DFT results

Q: What does HSE06 hybrid DFT give for Cs2P2S6 (space group Immm, #71)?
A: The calculated band-gap energy is 2.8 eV.

Q: What does HSE06 hybrid DFT give for YSc(BO3)2 (space group R-3, #148)?
A: The calculated band-gap energy is 6.6 eV.

Q: What does r2SCAN+rVV10 give for Y5AuSe4 (space group I4/m, #87)?
A: The calculated band-gap energy is 0.0 eV.

Task: estimate the evGW0 result for Be2Ge2Sb3P (space group C2, #5).
Answer: calculated band-gap energy 0.7 eV

Task: estimate the r2SCAN meta-GGA result for Zn3Al2S6 (space group R3).
Answer: calculated band-gap energy 3.2 eV

Task: estimate the HSE06 hybrid DFT result for Nd3BiO6 (space group Ia-3) (remark: 4f levels left out).
Answer: calculated band-gap energy 3.5 eV

Task: estimate the DD-r2SCANH with spin-orbit coupling result for (C4H4N2)(C2I2) (space group P-1).
Answer: calculated band-gap energy 4.4 eV

Task: estimate the G0W0 with spin-orbit coupling result for Mg4ZnSe5 (space group Cmc2_1, #36).
Answer: calculated band-gap energy 4.0 eV

Q: What does r2SCAN0 give for Ca2GeO4 (space group Cmcm)?
A: The calculated band-gap energy is 6.4 eV.

Task: estimate the r2SCAN+rVV10 result for Ag3SbTe3 (space group R3c, #161).
Answer: calculated band-gap energy 0.6 eV

Q: What does HSE06 hybrid DFT give for CuCd3 (space group P4_2/mnm, #136)?
A: The calculated band-gap energy is 0.0 eV.

Q: What does r2SCAN meta-GGA give for Sr4SnN4 (space group C2/c)?
A: The calculated band-gap energy is 1.4 eV.

Task: estimate the TASK result for Lu2MoO6 (space group C2/c, #15).
Answer: calculated band-gap energy 2.3 eV

Task: estimate the HSE06 hybrid DFT result for Mg2Ge3O8 (space group P6_3mc, #186).
Answer: calculated band-gap energy 4.8 eV

Task: estimate the HSE06 hybrid DFT result for TiOS (space group P213).
Answer: calculated band-gap energy 2.4 eV

Q: What does r2SCAN meta-GGA give for YCu2 (space group I4/mmm, #139)?
A: The calculated band-gap energy is 0.0 eV.
Measurements on YCu2 (Imma) find a band gap of 0 eV (a metal, no gap).

Task: estimate the r2SCANh result for argyrodite Cu8SiS6.
Answer: calculated band-gap energy 1.8 eV
Experiment gives Cu8SiS6 (phase matching PDF 00-039-1198, Pmn21) a band gap of 1.84 eV (film, photoluminescence).

Task: estimate the DD-RSH-CAM with spin-orbit coupling result for Zn4SeS3 (space group P-43m, #215).
Answer: calculated band-gap energy 3.7 eV

Task: estimate the r2SCAN meta-GGA result for Ba4Ir2O9 (space group P-3m1, #164).
Answer: calculated band-gap energy 0.0 eV

Task: estimate the HSE06 hybrid DFT result for AgZn2AlTe4 (space group I-42m, #121).
Answer: calculated band-gap energy 2.0 eV

Task: estimate the G0W0 with spin-orbit coupling result for indium vanadate (space group Cmcm, #63).
Answer: calculated band-gap energy 5.4 eV

Task: estimate the r2SCANh result for Hg2SnGeP4 (space group I-4, #82).
Answer: calculated band-gap energy 0.7 eV

Q: What does r2SCAN meta-GGA give for OsSe2 (space group Pa-3)?
A: The calculated band-gap energy is 0.0 eV.

Q: What does HSE06 hybrid DFT give for BaLa2Sc2O7 (space group P4_2/mnm, #136)?
A: The calculated band-gap energy is 5.3 eV.